First-principles data

According to DFT-HSE06, TlSe-type InGaTe2 [I4/mcm] (-2% biaxial strain in the (110) plane) has a volume of 29.9 Å³ per atom. According to optB88-vdW, Cu2PbS4Zn [I-42m, tetragonal] has a volume of 21.7 Å³ per atom. At the DFT-r2SCAN level, GaN2Nb [P3m1, trigonal] shows a volume of 12.5 Å³ per atom. At the PET-OMAD-S (machine-learned potential) level, Cs3RbNa2P2 [P3m1] shows a volume of 35.7 Å³ per atom. At the DFT-HSE06 level, C11b AlCr2 shows a volume of 12.2 Å³ per atom. At the DFT-PBEsol level, Bi2S3 [R-3c, rhombohedral] shows a volume of 27.2 Å³ per atom. In the lab, Bi2S3 (Pnma) shows a volume of 24.91 Å³/atom (diffraction). According to MACE-MPA-0 (machine-learned potential), Ba10LaEu [I4/mmm] has a volume of 57.7 Å³ per atom. According to DFT-HSE06, PdPt6Ti [P4/mmm, tetragonal] (-2% (001) biaxial strain) has a volume of 14.7 Å³ per atom. At the DFT-r2SCAN level, Ag4Ti3Zr [P4mm, tetragonal] shows a volume of 17.7 Å³ per atom. At the DFT-r2SCAN level, MgZr3N [Pmmm] (-1.2% uniaxial strain along [100]) shows a volume of 19.0 Å³ per atom. At the DFT-HSE06 level, C4NbSi3 [R3m, rhombohedral] shows a volume of 11.2 Å³ per atom. At the DFT-PBEsol level, Cu2Nb [I4/mmm, tetragonal] shows a volume of 13.4 Å³ per atom.